- Ti5Zr in P-6m2, no. 187, +2% uniaxial strain parallel to [11-20]: EAM (force field) mean atomic volume 18.9 A^3/atom
- Bi8AuPd in C222, no. 21: vdW-DF-C09 mean atomic volume 28.6 A^3/atom
- MoO2Se in P4/mmm: revPBE mean atomic volume 18.6 A^3/atom
- InAlYScO6 in R3, no. 146: GGA-PBE mean atomic volume 13.2 A^3/atom
- TiZrBa2O6 in P4/mmm, no. 123, biaxial ε∥ = +3%, (110) plane: SevenNet-0+D3(BJ) (machine-learned potential) mean atomic volume 14.6 A^3/atom
- ScN in P63/mmc: GGA-PBEsol mean atomic volume 11.6 A^3/atom [measured: ScN (Fm-3m): volume 10.94 Å³/atom (diffraction)]
- Cu4Ag2PtNi in P4/mmm, no. 123, biaxial ε∥ = +1.2%, (001) plane: EAM (force field) mean atomic volume 13.7 A^3/atom
- sinoite (disilicon dinitride oxide), biaxial ε∥ = +1%, (100) plane: MACE-MPA-0 (machine-learned potential) mean atomic volume 12.4 A^3/atom [measured: unstrained Si2N2O (Cmc21): volume 11.81 Å³/atom (diffraction)]
- RuPbO3Se in Amm2, no. 38: SevenNet-l3i5 (machine-learned potential) (remark: doubtful: it relaxed to a cell whose proportions differ from the given one's by over 8%) mean atomic volume 16.5 A^3/atom
- Zn2PdTi in Fm-3m, no. 225, +2.4% uniaxial strain parallel to [110]: GGA-PBE mean atomic volume 14.8 A^3/atom
- Zr2S3Se in P3m1: PBE+D3(BJ) mean atomic volume 22.1 A^3/atom
- rock-salt HfN in Fm-3m, -3% biaxial strain in the (001) plane: r2SCAN meta-GGA mean atomic volume 10.9 A^3/atom [measured: unstrained HfN (Fm-3m): volume 11.53 Å³/atom (diffraction)]
- BiNbLi2O6 in R-3, no. 148, biaxial ε∥ = +3%, (0001) plane: GGA-PBE mean atomic volume 11.9 A^3/atom
- copper antimony diselenide in R3m, no. 160, P = 1 GPa: GGA-PBE mean atomic volume 26.2 A^3/atom
- GeSi9 in R3m, no. 160, -2% uniaxial strain parallel to [1-100]: SevenNet-0 (machine-learned potential) mean atomic volume 20.5 A^3/atom
- manganese aluminium boride MAB phase: MACE-MPA-0 (machine-learned potential) mean atomic volume 9.0 A^3/atom [measured: volume 9.35 Å³/atom (diffraction)]
- Zn2PH in P-6m2, no. 187, P = 4 GPa: r2SCAN meta-GGA mean atomic volume 15.2 A^3/atom
- GeSiCSn in Cm, no. 8, biaxial ε∥ = +3%, (001) plane: DFT-LDA mean atomic volume 18.2 A^3/atom
- MoWN2 in Imm2, no. 44, +1% uniaxial strain parallel to [100]: GGA-PBE mean atomic volume 10.3 A^3/atom
- ReHfS2Se2 in P-6m2, no. 187, biaxial ε∥ = +1.2%, (0001) plane: rev-vdW-DF2 mean atomic volume 21.6 A^3/atom
- CdYRbN2 in P-4m2, no. 115: AM05 mean atomic volume 23.2 A^3/atom
- SnGeSi2O8 in Imm2, no. 44, P = 15 GPa: TPSS mean atomic volume 8.9 A^3/atom
- AlInO3 in R-3c, no. 167: GGA-PBE mean atomic volume 10.3 A^3/atom
- yttrium orthoniobate in Cmmm, no. 65: GGA-PBEsol mean atomic volume 13.1 A^3/atom [measured: YNbO4 (C2/c): volume 12.36 Å³/atom (diffraction)]